Within HSE06 hybrid DFT, AlZnNi<sub>3</sub>Y (space group P2/m, #10) (same cell size and shape as CaNi<sub>3</sub>ZnAl) is found to have a theoretical band gap of 0.00 eV.
Within DFT-LDA, La<sub>2</sub>N (space group P4/mmm, #123) is found to have a volume of 23.3 Å³ per atom.
Within rigid-ion Morse (force field), ZnMg<sub>2</sub>O<sub>3</sub> (space group Immm, #71) (remark: doubtful: it relaxed to a cell whose proportions differ from the given one's by over 8%) is found to have a volume of 10.5 Å³ per atom.
Within DFT (PBEsol), AuB<sub>3</sub> (space group P-6m2, #187) is found to have a resistivity times mean free path, ρλ (along c) of 30.46 10⁻¹⁶ Ω m².
Ta3Nb2CN4 (space group P-6m2) was studied in PET-OMat-S (machine-learned potential), where its shear modulus (Hill average) equals 200.7 GPa, its Young's modulus (Hill average) equals 498.5 GPa, its elastic constant C11 equals 583.9 GPa, its elastic constant C12 equals 180.6 GPa, its elastic constant C13 equals 159.2 GPa and its elastic constant C33 equals 740.1 GPa.
Within DFT (PBEsol), InGa2P2Sb (space group Imm2) (-1.5% uniaxial strain along [010]) is found to have a theoretical smallest direct gap of 0.150 eV.
MoTi<sub>3</sub>N<sub>2</sub> (space group Imma, #74) was studied in HSE12+SOC, where its theoretical band gap equals 0.00 eV.
Within DD-r2SCANH, Li2AuInCl6 (space group R3) is found to have a theoretical band gap of 4.70 eV.
Within r2SCAN+SOC, WHfVC<sub>3</sub> (space group P-3m1, #164) is found to have an energy of formation of -0.49 eV per atom.
PdCs<sub>2</sub>Br<sub>3</sub>Cl (space group Amm2, #38) was studied in PET-MAD-S 1.6+D3(BJ) (machine-learned potential), where its volume equals 39.6 Å³ per atom.
Within DFT (PBEsol), Cu<sub>2</sub>AuMg<sub>3</sub> (space group P-3m1, #164) is found to have a density of states within about 0.2 eV of the Fermi level of 0.295 states/eV per atom, a Drude plasma energy (mean over directions) of 8.073 eV, a Drude plasma energy (in the basal plane) of 8.090 eV, a Drude plasma energy (along c) of 8.038 eV, a resistivity times mean free path, ρλ (mean over directions) of 8.999 10⁻¹⁶ Ω m² and a resistivity times mean free path, ρλ (in the basal plane) of 8.996 10⁻¹⁶ Ω m².
Within r2SCAN meta-GGA, HgCdCs<sub>2</sub>Sb<sub>2</sub> (space group P-6m2, #187) is found to have a theoretical band gap of 0.00 eV.
Mo3N2 (space group R-3m) was studied in rVV10, where its theoretical band gap equals 0.00 eV.
Zn<sub>2</sub>SSe (space group P3m1, #156) was studied in PBEsol on HSE06 bands + spin-orbit coupling, where its hole mobility at 300 K (in the basal plane) equals 91.77 cm²/(V s), its hole mobility at 300 K (along c) equals 25.44 cm²/(V s), its hole mobility at 300 K (along the stress) equals 25.44 cm²/(V s) and its hole mobility at 300 K (across the stress, on average) equals 91.77 cm²/(V s).
Ir<sub>2</sub>CoScB<sub>2</sub> (space group Cccm, #66) (biaxially strained by +1% in the (010) plane) was studied in r2SCAN meta-GGA, where its volume equals 12.2 Å³ per atom.
Cs2Rb3LiF6 (space group C2) was studied in DFT-LDA, where its energy of formation equals -3.03 eV per atom.
Within HSE06 hybrid DFT, ZnCoMn<sub>2</sub> (space group P4mm, #99) is found to have a density of states within about 0.2 eV of the Fermi level of 0.319 states/eV per atom, a spin polarisation near the Fermi level of -26.19 % and a largest spin moment on one atom of 4.505 μB.
Ru<sub>4</sub>WSc<sub>3</sub> (space group P4/mmm, #123) was studied in LAK, where its density of states within about 0.2 eV of the Fermi level equals 0.386 states/eV per atom.
When ZnSnAs2 (I-42d) is measured, the volume is 25.04 Å³/atom (diffraction). Within HSE12s, chalcopyrite ZnSnAs2 (space group I-42d) is found to have a volume of 25.5 Å³ per atom.
Within HSEsol, Au<sub>5</sub>Ti (space group Cmmm, #65) (at 10 GPa) is found to have a theoretical band gap of 0.00 eV.
Within DFT-LDA, Ge<sub>2</sub>Sn<sub>4</sub>Se<sub>5</sub>Te (space group P3m1, #156) is found to have a volume of 25.0 Å³ per atom.
Within HSE06+D3(BJ), VSn<sub>3</sub>S<sub>7</sub>Te (space group P3m1, #156) (same cell size and shape as Sn<sub>3</sub>ZrS<sub>7</sub>Te) is found to have a theoretical band gap of 0.00 eV.
Within BEEF-vdW, ZnZrMg (space group P4/nmm, #129) (remark: without LO-TO splitting) is found to have a top optical phonon of 234 cm⁻¹.
ZnMgSe<sub>2</sub> (space group Pmma, #51) was studied in DFT (PBEsol), where its theoretical smallest direct gap equals 1.532 eV.
Within MS-PBEl, Na<sub>2</sub>CsAs (space group R-3m, #166) is found to have a hole mass (harmonic mean over directions) of 0.317 m_e.
Within DFT (PBEsol), LaLi<sub>3</sub>As<sub>2</sub> (space group P-3m1, #164) is found to have a lowest optical phonon at the zone centre (negative if imaginary) of 110.4 cm⁻¹.
LiNbPtHg (space group F-43m) was studied in DFT (PBEsol), where its energy of formation equals -0.31 eV per atom.
Fr<sub>5</sub>HCl<sub>4</sub> (space group I4/m, #87) was studied in DD-r2SCANH+SOC, where its theoretical band gap equals 5.41 eV.
W2SeSTe2 (space group Pm) was studied in optPBE-vdW, where its volume equals 23.6 Å³ per atom.
Within DFT (PBEsol), GaAuYHg (space group F-43m, #216) is found to have an energy of formation of -0.52 eV per atom.
Within CAM-B3LYP, K3In2Br5 (space group I4/mmm) (+3.38% shear strain between [110] and [001]) is found to have a lowest optical phonon at the zone centre (negative if imaginary) of 18.14 cm⁻¹.
Within r2SCAN meta-GGA, In<sub>3</sub>AlO<sub>6</sub> (space group R3, #146) is found to have a density of 6.735 g/cm³, a mean distance to the nearest neighbour of 1.994 Å, a lattice constant a of 5.327 Å, a lattice constant c of 14.07 Å and a mean distance from the Al site to its 6 nearest neighbours of 1.948 Å.